Simulation summary

Sb2SSeTe in R3m, sheet, 2 layers / HSE06@PBE / calculated smallest direct gap: 0.897 eV
Au in Fm-3m / DFT-PBEsol / lattice constant a: 4.104 Å / density: 18.93 g/cm³ / mean distance to the nearest neighbour: 2.902 Å / mean distance from Au to its 12 nearest neighbours: 2.902 Å; vs experimental value: a = 4.078 Å (fcc), density = 19.3 g/cm³ (native gold)
NaScZn4N4(1 0 0) slab in P2/m, film thickness 17.3 Å / PET-OMAD-S (machine-learned potential) / surface energy: 0.73 J/m²
SnO2 (tin dioxide), thin (001)-oriented layer, roughly 8 angstroms thick / RPBE / ionization energy: 6.16 eV
AgCuIn4 in I422, magnesium dopant on a silver site (Mg_Ag), dopant: Mg, 25% / DFT-r2SCAN (remark: doubtful: differences from other cells or methods may come from unequal k-meshes, smearings or other settings) / lattice constant a: 6.834 Å / lattice constant c: 5.445 Å
CoFe in R-3m / MACE-MPA-0 (machine-learned potential) / volume: 11.6 Å³ per atom; vs experimental value: CoFe (Pm-3m): volume = 11.66 Å³/atom (diffraction)
AlF3 (aluminum fluoride), 2D form / DFT-r2SCAN / ionization energy: 11.19 eV
Mg4H2O5 in P-3m1, 2D form, 1 monolayer / HSE06@PBE / electron affinity: 0.83 eV
Cd4Zn4Se3Te5 in Pm / DFT-PBEsol / electron effective mass: 0.06 electron masses
PdNiSi2 in P21, (001) surface, 13.9 Å film / DFT-PBEsol / work function: 4.74 eV
PdNiGe in P4/nmm / DFT-PBE / formation energy: -0.45 eV per atom
Bi2Sb2STe5 in Pm / r2SCAN+D3(BJ) (remark: doubtful: it includes the strain energy of another functional's geometry) / formation energy: -0.21 eV per atom